compound, symmetry, observed, method, result
Ba4PrMn3O12, R-3m, -, DFT (r2SCAN), mass density 6.05 g cm⁻³; signed distance to the hull of all other phases (positive above) 49 meV per atom; N(EF) 0.39 per eV per atom
orthorhombic PbLuAgS3, Cmcm, -, rev-vdW-DF2, theoretical minimum direct band gap 1.71 eV
hexagonal BaPb2F6, P-6, -, an optimally tuned hybrid with spin-orbit coupling, theoretical bandgap 6.37 eV
TlAuS2, P4bm, -, DFT (r2SCAN), mass density 7.61 g cm⁻³; atomization energy per atom 3.08 eV per atom
orthorhombic Ba2NiO4, Pmn21, -, r²SCAN+U, "site magnetic moment (max.) 1.93 μ_B; saturation magnetisation μ_0M_s 0.00 T; lowest energy among non-FM spin configurations, referenced to FM -21 meV per magnetic atom"
NaPd2O4, Pm, -, DFT-PBEsol, theoretical bandgap 0.77 eV
rhombohedral CoMnF6, R-3, -, DFT (r2SCAN), mean atomic volume 11.5 Å^3/atom
orthorhombic CaLu2O4, Cmcm, -, DFT (r2SCAN), magnetic moment 0.00 Bohr magnetons per atom
tetragonal CeCo2Si2, I4/mmm, -, DFT-PBE, G 85.1 GPa; modulus of elasticity 212 GPa
TlPrTe2, R-3m, -, r²SCAN+rVV10, compression modulus 34 GPa
hexagonal Hf9Ta3Re2, P63/mmc, -, DFT (r2SCAN), formation energy per atom -0.10 eV per atom
tetragonal NiPtZn2, P4/mmm, -, DFT (r2SCAN), mean atomic volume 12.9 Å^3/atom
orthorhombic (AsCl3)(AsF3), Pmn21, -, r²SCAN+rVV10, formation energy per atom -1.58 eV per atom
tetragonal Li3Ni3Ge2, P-4m2, -, DFT (r2SCAN), mass density 6.15 g cm⁻³; signed distance to the hull of all other phases (positive above) 27 meV per atom; atomization energy per atom 3.63 eV per atom; N(EF) 0.50 per eV per atom
orthorhombic TiB4, Cmcm, -, DFT-PBE, formation energy per atom -0.52 eV per atom
Gd2Cu2Cd, P4/mbm, -, DFT (r2SCAN), "site magnetic moment (max.) 7.18 μ_B; saturation magnetisation μ_0M_s 1.68 T; absolute spin polarisation at the Fermi level 16 %; lowest energy among non-FM spin configurations, referenced to FM 14 meV per magnetic atom"
hexagonal Nb2PdB6, P6/mmm, -, DFT (r2SCAN), theoretical bandgap 0.00 eV
Cs2NiSe4, C2/m, -, r²SCAN+rVV10, mass density 4.76 g cm⁻³; signed distance to the hull of all other phases (positive above) 12 meV per atom; atomization energy per atom 3.29 eV per atom
SrRu6As4, P-6m2, -, DFT-PBE, G 89 GPa; modulus of elasticity 229 GPa
PbCuF4, P4/mbm, -, r²SCAN+rVV10, magnetic moment 0.00 Bohr magnetons per atom
rhombohedral TiNi3, R-3m, TiNi3 (P63/mmc): volume = 11.67 Å³/atom (diffraction), DFT-PBE, mean atomic volume 11.8 Å^3/atom
Ir4Sn7Sb6, R-3, -, DFT-PBE, mean atomic volume 25.1 Å^3/atom
NaMoO2, R-3m, -, r²SCAN+U, magnetic moment 0.00 Bohr magnetons per atom
orthorhombic titanium(III) oxychloride (TiOCl), Pmmn, formation enthalpy = -180 kcal/mol (298 K), r²SCAN+U+rVV10, formation energy per atom -2.66 eV per atom
orthorhombic iron(II) selenate (FeSeO4), Cmcm, -, r²SCAN+U, magnetic moment 0.00 Bohr magnetons per atom
triclinic Tl2Al4Te9, P-1, -, hybrid DFT (HSE06), theoretical minimum direct band gap 1.60 eV
tetragonal Ta4VSi3, I4/mcm, -, DFT-PBE, magnetic moment 0.00 Bohr magnetons per atom
tetragonal ZrMn2N, P4/nmm, -, r²SCAN+rVV10, formation energy per atom -0.96 eV per atom
Li3MgTaO5, P-1, -, DFT (r2SCAN), magnetic moment 0.00 Bohr magnetons per atom
monoclinic Sr3LaP3, Cc, -, hybrid DFT (HSE06), theoretical bandgap 1.77 eV
CsAs2F7, P2/c, -, DFT (r2SCAN), formation energy per atom -2.46 eV per atom
Mn4Co2NiPd, P4/mmm, -, DFT (r2SCAN), magnetic moment 2.28 Bohr magnetons per atom